DFT results

compound	symmetry	system	theory	result	experimental value
Hf2ZrSnO8	Pmmm	-	PW91	calculated widest DOS gap near the Fermi level E_F 2.478 eV; calculated occupied-unoccupied gap 2.478 eV	-
Mg3ZnO4	Pm-3m	Li_{Zn}, 1 of 4 replaced	PBE+D3(BJ)	calculated widest DOS gap near the Fermi level E_F 3.342 eV; calculated occupied-unoccupied gap 0.000 eV	-
HfZrGe2O8	I-4	-	HSE06@PBE	calculated widest DOS gap near the Fermi level E_F 6.157 eV; calculated occupied-unoccupied gap 6.157 eV	-
Ga4AlP2As3	Cm	-	AM05	calculated widest DOS gap near the Fermi level E_F 1.169 eV; calculated occupied-unoccupied gap 1.169 eV	-
W3MoS5Se3	Pm	-	HSE06@PBE	calculated widest DOS gap near the Fermi level E_F 1.435 eV; calculated occupied-unoccupied gap 1.435 eV	-
wurtzite cadmium sulfide	P6_3mc	-	HSE06	calculated widest DOS gap near the Fermi level E_F 2.278 eV; calculated occupied-unoccupied gap 2.278 eV	band gap = 2.42 eV (hexagonal)
zirconia	Pnma	-	HSE06@PBE	calculated widest DOS gap near the Fermi level E_F 6.194 eV; calculated occupied-unoccupied gap 6.194 eV	ZrO2 (phase not stated): band gap = 5.8 eV
CsCu2I3	Cmcm	neutral Cs_{i}, 24-site supercell	PBE	calculated widest DOS gap near the Fermi level E_F 1.105 eV; calculated occupied-unoccupied gap 0.000 eV	-
molybdenum trioxide-II	P2_1/m	N_{O} (site 2 of 3), 1 of 24 replaced	HSE06	calculated widest DOS gap near the Fermi level E_F 2.493 eV; calculated occupied-unoccupied gap 2.493 eV; M_tot per cell 1 μB; largest single-site spin moment (m_max) 0.634 μB	undoped MoO3 (Pnma): band gap = 2.9 eV (crystalline)
ZrSSe	C2/m	neutral S_{Se}, 36-site supercell	rev-vdW-DF2	calculated widest DOS gap near the Fermi level E_F 0.511 eV; calculated occupied-unoccupied gap 0.511 eV	undoped ZrSSe (alloy, P-3m1): band gap = 1.32 eV (optical absorption)
In3GaSe2S2	P3m1	neutral Va_{Se} (site 2 of 2), 32-atom simulation cell, +1.5% equibiaxial strain parallel to (0001)	HSE06@PBE	calculated widest DOS gap near the Fermi level E_F 0.885 eV; calculated occupied-unoccupied gap 0.885 eV	-
As4P3Br3	-	sheet	PBE	calculated widest DOS gap near the Fermi level E_F 0.871 eV; calculated occupied-unoccupied gap 0.871 eV	-
HfZr3O8	P-4m2	-	PBE	calculated widest DOS gap near the Fermi level E_F 4.145 eV; calculated occupied-unoccupied gap 4.145 eV	-
4H-SiC	P63mc	under -0.75% of biaxial strain in the (0001) plane	LDA	calculated widest DOS gap near the Fermi level E_F 2.195 eV; calculated occupied-unoccupied gap 2.195 eV	unstrained SiC (4H, P63mc): band gap = 3.3 eV (indirect)
SnSiO4	Cmmm	N_{O} (4-fold site), N doping level: 25%	PBE0@PBE	calculated widest DOS gap near the Fermi level E_F 3.495 eV; calculated occupied-unoccupied gap 3.495 eV; M_tot per cell 1 μB; largest single-site spin moment (m_max) 0.313 μB	-
WMoSeTe3	P3m1	-	WC	calculated widest DOS gap near the Fermi level E_F 0.624 eV; calculated occupied-unoccupied gap 0.624 eV	-